Calculated properties

Sc4NiAu3Pb4 (space group I-42m)
functional: DFT-r2SCAN
volume per atom: 22.8 A^3/atom

In2Si2O5 (space group Fm-3m)
functional: DFT-r2SCAN
volume per atom: 19.9 A^3/atom

Zr3Ta2Ga3C (space group Cmcm)
functional: DFT-r2SCAN
volume per atom: 16.9 A^3/atom

K2ZnH2Te (space group Pmmn)
functional: r²SCAN+rVV10
volume per atom: 24.9 A^3/atom

NiZrW3O12 (space group R-3)
functional: DFT-HSE06
volume per atom: 18.8 A^3/atom

Hg5Ga2Se8 (space group P-4)
functional: DFT-HSE06
volume per atom: 27.9 A^3/atom

Os2B3 (space group Imm2)
functional: DFT-r2SCAN
volume per atom: 9.4 A^3/atom

ZnSnAsP (space group I2_12_12_1)
functional: r²SCAN+rVV10
volume per atom: 23.6 A^3/atom

Cs3BiSe4 (space group Pnma)
functional: r²SCAN+rVV10
volume per atom: 42.9 A^3/atom

MnSnSb2 (space group I-42d)
functional: HSE06+D3
volume per atom: 31.8 A^3/atom

HgPtS2 (space group P2_1/c)
functional: DFT-r2SCAN
volume per atom: 21.1 A^3/atom

Ag2WO4 (space group P2_1/c), no spin
functional: DFT-r2SCAN
volume per atom: 13.5 A^3/atom

W3Sb2O12 (space group P6_3)
functional: r²SCAN+U+rVV10
volume per atom: 16.5 A^3/atom

Ba2Zn3Ga5 (space group P-4m2)
functional: r²SCAN+rVV10
volume per atom: 21.7 A^3/atom

Cu2GaAlSe4 (space group I-4)
functional: DFT-r2SCAN
volume per atom: 21.7 A^3/atom

Cs2TlBiSe3 (space group P2_13)
functional: r²SCAN+rVV10
volume per atom: 37.5 A^3/atom

NdTaO4 (space group I222)
functional: DFT-PBEsol
volume per atom: 14.0 A^3/atom
expt.: NdTaO4 (C2/c): volume 13.12 Å³/atom (diffraction)

V3NiO (space group Cmcm)
functional: DFT-r2SCAN
volume per atom: 11.3 A^3/atom

Tl2ScGaSe4 (space group P2/m)
functional: DFT-r2SCAN
volume per atom: 27.1 A^3/atom

TlHgGe2O7 (space group Imma)
functional: DFT-r2SCAN
volume per atom: 11.2 A^3/atom

Fe3Zn (space group Fm-3m)
functional: OFR2
volume per atom: 11.7 A^3/atom

Ba2GaSnTaON2 (space group P4/nmm)
functional: DFT-r2SCAN
volume per atom: 19.9 A^3/atom

Mg6TiO8 (space group Cmcm)
functional: DFT-r2SCAN
volume per atom: 9.9 A^3/atom

Mg2CrN3 (space group P-1)
functional: DFT-r2SCAN
volume per atom: 9.6 A^3/atom

TlBiO3 (space group Pca2_1)
functional: r²SCAN+rVV10
volume per atom: 16.0 A^3/atom

Cs2TeSe2 (space group Cmc2_1)
functional: r²SCAN+rVV10
volume per atom: 38.5 A^3/atom

RbScO2 (space group P63/mmc)
functional: DFT-HSE06
volume per atom: 14.6 A^3/atom
expt.: volume 14.63 Å³/atom (diffraction)

UPt6Ga (space group Cmmm)
functional: DFT-r2SCAN
volume per atom: 16.5 A^3/atom

HgCrO4 (space group I4_1/amd)
functional: r²SCAN+U
volume per atom: 13.5 A^3/atom

HgZnBe2Te4 (space group I-4)
functional: DFT-r2SCAN
volume per atom: 26.8 A^3/atom

Ba8Hf8O23(O2) (space group Pmmm)
functional: DFT-r2SCAN
volume per atom: 14.4 A^3/atom

Li8MgNi (space group P4/nmm)
functional: DFT-r2SCAN
volume per atom: 18.8 A^3/atom